Calculated properties

InTaS2Se2 (Pm), sheet, 3 layers by PBE+D3(BJ) (remark: doubtful: the gap is so narrow that the bands may be crossed or inverted) => theoretical band gap 0.0 eV
MgZnSSe(11-20) (No. 156), t_film = 6.0 Å by PBE0@PBE => theoretical band gap 4.5 eV
hexagonal lanthanum oxide by PBE => theoretical band gap 3.9 eV; vs measured: band gap = 5.4 eV (single crystal, optical absorption edge)
Rb3KSe2Br12 (No. 115) by PBE => theoretical band gap 1.7 eV
Ta2O5 (Cmmm), (010) surface, 19.7 Å film by r2SCAN => theoretical band gap 1.4 eV; vs measured: Ta2O5 (phase not stated): band gap = 4.0 eV (n-type)
Sc2GaN3 (Immm) by LDA => theoretical band gap 0.7 eV
cubic CaTiO3 (Pm-3m) by r2SCAN => theoretical band gap 2.3 eV; vs measured: CaTiO3 (Pnma): band gap = 3.6 eV (approximate)
WS2O (P4/mmm) by HSE06 => theoretical band gap 0.0 eV
WMoS2Se2 (No. 8), nanosheet, 2-layer by LDA => theoretical band gap 1.1 eV; vs measured: WMoS2Se2 (alloy, P63/mmc): optical gap = 1.74 eV (nanostructure, UV-Vis absorbance)
HfNbNO3 (P21), (100) surface, 5.0 Å film by PBE0@PBE => theoretical band gap 4.5 eV
L11 NiCu(10-10) (No. 166), t_film = 6.4 Å by r2SCAN => theoretical band gap 0.0 eV
TaNbC2(100) (No. 12), t_film = 6.3 Å by PBEsol => theoretical band gap 0.0 eV